DFT results

Q: What does MACE-MPA-0 (machine-learned potential) give for cubic Ca<sub>2</sub>NiWO<sub>6</sub> in Fm-3m?
A: The bulk modulus is 161 GPa.

Q: What does AM05 give for TaWN2 in Pmm2 (+3% biaxial strain in the (010) plane, other dimensions held)?
A: The density of states within about 0.2 eV of the Fermi level is 0.443 states/eV per atom and the mean Fermi velocity is 4.680 10⁵ m/s.

Q: What does DFT-LDA give for tetragonal Li<sub>2</sub>CdSiSe<sub>4</sub> in I-4 (biaxially strained by +2.4% in the (001) plane, cell otherwise fixed)?
A: The hole mass (harmonic mean over directions) is 0.865 m_e.

Task: estimate the rev-vdW-DF2 result for orthorhombic Al<sub>3</sub>B<sub>5</sub>N<sub>8</sub> in Pmm2.
Answer: mean electron effective mass 0.66 m_e

Task: estimate the rev-vdW-DF2 result for hexagonal W<sub>2</sub>MoSnS<sub>8</sub> in P-6m2.
Answer: volume 19 Å³/atom

Q: What does r2SCAN meta-GGA give for monoclinic Hf<sub>3</sub>SnO<sub>8</sub> in P2/m?
A: The density is 8.767 g/cm³, the mean distance to the nearest neighbour is 2.073 Å, the lattice constant a is 4.810 Å, the lattice constant b is 3.203 Å, the lattice constant c is 9.616 Å and the β of the conventional cell is 90.24 °.

Task: estimate the GW (G0W0 from PBE) result for LaYGa2O6 in P4/mmm.
Answer: calculated band gap 4.3 eV

Q: What does DFT (PBE) give for rhombohedral germanium(II) selenide (biaxially strained by +1% in the (0001) plane)?
A: The volume is 24 Å³/atom.
Experimentally, unstrained GeSe (Pnma) has a volume of 22.91 Å³/atom (diffraction).

Task: estimate the DFT (PBEsol) result for trigonal neodymium oxyselenide in P-3m1 (biaxially strained by +2% in the (0001) plane).
Answer: density of states within about 0.2 eV of the Fermi level 5.091 states/eV per atom, spin polarisation near the Fermi level 100 % and largest spin moment on one atom 3.024 μB

Task: estimate the r2SCAN meta-GGA result for hcp Au in P63/mmc (+5.4% shear strain between [1-100] and [0001]).
Answer: density of states within about 0.2 eV of the Fermi level 0.286 states/eV per atom, mean Fermi velocity 13.67 10⁵ m/s and shear stress 1.081 GPa

Q: What does rigid-ion Morse (force field) give for hexagonal Gd2O3 in P-3m1 (-1.5% uniaxial strain along [1-100]) (remark: without LO-TO splitting)?
A: The highest zone-center phonon frequency is 494 cm-1.
In experiments on unstrained Gd2O3 (Ia-3), the highest zone-centre phonon is 569 cm⁻¹ (powder, Raman).

Task: estimate the DFT (PBEsol) result for tetragonal ordered Cu<sub>2</sub>Sb<sub>0.5</sub>As<sub>0.5</sub> in P4mm (+2% [100] uniaxial strain, lateral dimensions fixed).
Answer: density of states within about 0.2 eV of the Fermi level 0.322 states/eV per atom, energy relative to the unstrained cell 2.713 meV/atom and uniaxial stress, positive in tension 3.131 GPa

Q: What does PBE+D3(BJ) give for orthorhombic Si<sub>2</sub>GeO<sub>6</sub> in C222 (biaxially strained by +2% in the (010) plane, cell otherwise fixed)?
A: The energy relative to the unstrained cell is 9.867 meV/atom and the mean in-plane stress, positive in tension is 5.264 GPa.

Q: What does PET-MAD-S 1.6 (machine-learned potential) give for tetragonal SeMoO<sub>6</sub> in P4/mmm?
A: The bulk modulus is 166 GPa.

Task: estimate the DFT (PBEsol) result for monoclinic CoNiGeSi in P2<sub>1</sub> (biaxially strained by -2% in the (001) plane).
Answer: longest distance from Co to its first shell of neighbours 2.909 Å and strain normal to the (001) plane 2.431 %

Q: What does DFT-LDA give for ZrTiS4 in I-4m2 (remark: doubtful)?
A: The density of states within about 0.2 eV of the Fermi level is 0.141 states/eV per atom.